| crystal | symmetry | system | theory | remark | volume [Å³/atom] | measured |
|---|---|---|---|---|---|---|
| TaMoCo3Ni3 | Pm | -1.5% biaxial strain in the (001) plane | EAM (force field) | - | 12 | - |
| ordered Ge0.2Si0.8C | P3m1, #156 | - | GFN1-xTB (tight binding) | - | 11 | - |
| Sn3S5Se | P3m1, #156 | biaxially strained by -0.75% in the (0001) plane | PET-MAD-S 1.6+D3(BJ) (machine-learned potential) | - | 23 | - |
| Ni3Al2Sb2 | Cm | - | MACE-MPA-0 (machine-learned potential) | - | 16 | - |
| SiP2O7 | P21/c, #14 | - | PBE+D3(BJ) | - | 10 | SiP2O7 (P63): volume = 11.48 Å³/atom (diffraction) |
| TiO2 | Pnma, #62 | - | Buckingham (force field) | doubtful: it relaxed to a cell whose proportions differ from the given one's by over 8% | 17 | TiO2 (P42/mnm): volume = 10.41 Å³/atom (diffraction) |
| Li2MnCoP2 | P-4m2 | - | PBE+rVV10L | - | 13 | - |
| MgZnSc4O8 | F-43m, #216 | - | SevenNet-l3i5 (machine-learned potential) | - | 12 | - |
| PtNiSi | F-43m | - | vdW-DF-cx | - | 14 | - |
| Zn6WTeN8 | Pm, #6 | -1.2% strain applied along the [001] axis | PBE | - | 13 | - |
| Na3LiI4 | P-43m | - | PBE | - | 42 | - |
| Au3AgIn | P3m1, #156 | biaxially strained by -1% in the (0001) plane | PBE+D3 | - | 20 | - |
| InGaNAs | R3m, #160 | -3% strain applied along the [11-20] axis | PBEsol | - | 18 | - |
| ordered ZnSe0.5Te0.5 | P3m1, #156 | biaxially strained by -0.75% in the (11-20) plane | Stillinger-Weber (force field) | - | 25 | - |
| Rb2PtSi2 | P-3m1, #164 | - | PBE | - | 42 | - |
| Hf2WVO8 | Cmmm | +2% biaxial strain in the (100) plane | r2SCAN | - | 12 | - |
| SrNi2Ge2 | I4/mmm, #139 | pressure: 6 GPa | AM05 | - | 16 | - |
| NbBGe2 | R3m, #160 | pressure: 15 GPa | SevenNet-0 (machine-learned potential) | - | 14 | - |
| h-BN | - | biaxially strained by -0.75% in the (0001) plane | rev-vdW-DF2 | - | 9 | unstrained BN (P63/mmc): volume = 9.04 Å³/atom (diffraction) |
| LiBiS2 | P4/mmm | - | PET-OMat-S (machine-learned potential) | - | 22 | - |
| W5GeSi2 | Ima2, #46 | biaxially strained by -1.2% in the (100) plane | PET-MAD-S 1.6 (machine-learned potential) | - | 14 | - |
| ordered CdSe0.5Te0.5 | P-4m2, #115 | - | PBE | - | 33 | - |
| Hf3P2S3 | P-62m, #189 | biaxially strained by -3% in the (0001) plane | PBE | - | 19 | - |
| Si3Ge3N8 | C2 | - | r2SCAN | - | 10 | - |
| LaNbO4 | P-4m2, #115 | - | SevenNet-0 (machine-learned potential) | - | 13 | LaNbO4 (C2/c): volume = 13.85 Å³/atom (diffraction) |
| ordered Ta0.5Nb0.5W | F-43m, #216 | pressure: 3 GPa | PET-OMAD-S (machine-learned potential) | - | 16 | - |
| ordered Sn0.75Ge0.25O2 | C2/m, #12 | -0.8% strain applied along the [010] axis | rigid-ion Morse (force field) | - | 11 | - |
| ZrSnH2 | Pmm2, #25 | - | PET-OMat-S (machine-learned potential) | doubtful: it relaxed to a cell whose proportions differ from the given one's by over 8% | 15 | - |
| epsilon-FeSi | P213 | -1% biaxial strain in the (111) plane | PBE | - | 11 | - |
| NaCdFeF6 | P321, #150 | - | PBE+U | - | 14 | - |
| Zr3GeO8 | P4/mmm | at 4.5 GPa | LDA | - | 10 | Zr3GeO8 (I-42m) at ambient pressure: volume = 10.91 Å³/atom (diffraction) |
| Co2Cu2InAl | P-6m2, #187 | - | PBE | - | 14 | - |